At the HSE06 level, InAu$_{4}$ (space group I4/m, No. 87) shows a formation energy of -0.1 eV/atom.
According to SevenNet-l3i5 (machine-learned potential), Fe3Co4Sn2 (space group P-3m1) (remark: without LO-TO splitting) has an ω$_{max}$(Γ) of 212 cm^-1.
At the PBEsol+DMFT level, CoSr$_{2}$N$_{2}$O$_{8}$ (space group C2/m, No. 12) shows a calculated bandgap of 4.7 eV.
At the PET-OMat-S (machine-learned potential) level, Ti2Ge3 (space group C2/m) shows a compression modulus of 100 GPa.
According to vdW-DF, HgMgS2 (space group R3m) has a lowest zone-center optical phonon frequency (negative if imaginary) of 47.54 cm^-1.
According to PBEsol, CoFeV$_{2}$ (space group P4/mmm, No. 123) has a D$_{calc}$ of 7.813 g/cm³, an average nearest-neighbor distance of 2.457 Å, an a of 2.846 Å, a lattice parameter c of 5.687 Å and a mean distance d$_{avg}$ of the 8 nearest atoms from the V site of 2.464 Å.
According to TM, Pt (space group R-3m, No. 166) has an electronic density of states near the Fermi level (within about 0.2 eV) of 1.780 states/eV per atom and a ⟨v$_{F}$⟩ of 3.592 10⁵ m/s.
According to PBEsol, ZrCo2Al (space group Fm-3m) (on the lattice of ZrCo2Ga) has an electronic density of states near the Fermi level (within about 0.2 eV) of 0.503 states/eV per atom, a ⟨v$_{F}$⟩ of 3.115 10⁵ m/s, a near-E$_{F}$ spin polarization of 51.23 %, an isotropic shear modulus μ (Hill approximation) of 87.27 GPa, a Young's modulus (Voigt–Reuss–Hill average) of 226.0 GPa and an elastic stiffness constant C$_{11}$ of 283.4 GPa.
According to PBEsol, SrSnTi2O6 (space group R3) has a directionally averaged hole effective mass (harmonic mean) of 1.148 mₑ, an isotropic shear modulus μ (Hill approximation) of 39.32 GPa, a Young's modulus (Voigt–Reuss–Hill average) of 101.8 GPa, an elastic stiffness constant C$_{11}$ of 201.4 GPa and an elastic stiffness constant C$_{12}$ of 99.30 GPa.
At the LDA (VWN) level, half-Heusler BiPtTb (at the lattice parameters of TbPtSb) shows a magnetic moment per atom of 2.0 μ_B/atom.
According to PBEsol+DMFT, infinite-layer CuSrO$_{2}$ has a largest paramagnetic-state d-shell local moment at long times of 0.169 Bohr magnetons, a largest instantaneous d-shell moment m$_{inst}$ of 0.753 Bohr magnetons and a quasiparticle mass renormalisation of 1.618.
According to r2SCAN, HfWSi$_{3}$C$_{5}$ (space group P3m1, No. 156) has a D$_{calc}$ of 7.051 g/cm³, an average nearest-neighbor distance of 1.937 Å, an a of 3.171 Å, a lattice parameter c of 13.70 Å and a mean distance d$_{avg}$ of the 4 nearest atoms from the Hf site of 2.117 Å.
When unstrained CdSe (P63mc) is measured, the volume is 28.05 Å³/atom (diffraction). At the r2SCAN level, wurtzite CdSe (space group P6$_{3}$mc, No. 186) (+2.4% [1-100] uniaxial strain) shows a cell volume per atom of 29 A^3/atom.
According to PET-OMat-S (machine-learned potential), Al$_{2}$In$_{3}$P$_{3}$Sb$_{2}$ (space group Imm2, No. 44) (remark: without LO-TO splitting) has an ω$_{max}$(Γ) of 370 cm^-1.
According to r2SCAN+rVV10, Cr$_{5}$B$_{3}$ (space group I4/mcm, No. 140) (+1.5% (001) biaxial strain, out-of-plane dimension fixed) has an electronic density of states near the Fermi level (within about 0.4 eV) of 0.790 states/eV per atom.
At the PBEsol level, Sc$_{2}$Ba$_{2}$O$_{5}$ (space group Pbam, No. 55) shows an energy at which optical absorption first reaches 10 per micrometre of 4.398 eV, a reflectance at 589 nm of 14.94 %, a refractive index at 589 nm of 2.260, a k at 589 nm of 0.000, a refractive index at 193 nm of 2.275 and a k at 193 nm of 1.228.
At the SevenNet-0 (machine-learned potential) level, Sn$_{2}$CoPd$_{9}$ (space group P4/mmm, No. 123) shows an elastic stiffness constant C$_{44}$ of 54.89 GPa, a Poisson's ratio (Voigt–Reuss–Hill average) of 0.385, a longitudinal sound speed in the polycrystalline material of 4.458 km s⁻¹, a S-wave velocity of the polycrystalline material of 1.928 km s⁻¹ and a Debye temperature from elastic constants of 257.6 K.
As measured, TaK2Cl6 (Fm-3m) has a formation enthalpy of -1684 kJ/mol (powder, 298.15 K, National Bureau of Standards evaluation of thermochemical measurements). At the r2SCAN level, TaK$_{2}$Cl$_{6}$ (space group Fm-3m, No. 225) shows a formation energy of -1.8 eV/atom.
According to r2SCAN, NbRu3O8 (space group C2/m) (+2% biaxial strain in the (001) plane) has an electronic density of states near the Fermi level (within about 0.4 eV) of 0.638 states/eV per atom, an energy difference ΔE with respect to the unstrained lattice of 6.520 meV per atom and a mean biaxial stress (tension positive) of 5.045 GPa.
At the BLYP level, Pt$_{2}$Fe$_{5}$Mn (space group Pmmm, No. 47) (remark: doubtful: it includes the strain energy of another functional's geometry) shows a formation energy of -0.1 eV/atom.
According to PBE0, Mo2STe3 (space group P3m1) (P3m1 order with 18% unlike pairs) (remark: doubtful: it includes the strain energy of another functional's geometry) has a relative energy taking the P3m1 atomic ordering with 22% unlike-species pairs as zero of 0.218 meV per atom.
According to PET-OMat-S (machine-learned potential), Al$_{2}$CuCo (space group P4/mmm, No. 123) has a cell volume per atom of 12 A^3/atom.
According to OFR2, NiAs-type SnPt has an electronic density of states near the Fermi level (within about 0.2 eV) of 0.362 states/eV per atom and a ⟨v$_{F}$⟩ of 9.836 10⁵ m/s.
According to HSE06, MgHg2ZnTe4 (space group Pmm2) (-1% uniaxial strain along [001]) has a calculated bandgap of 1.1 eV.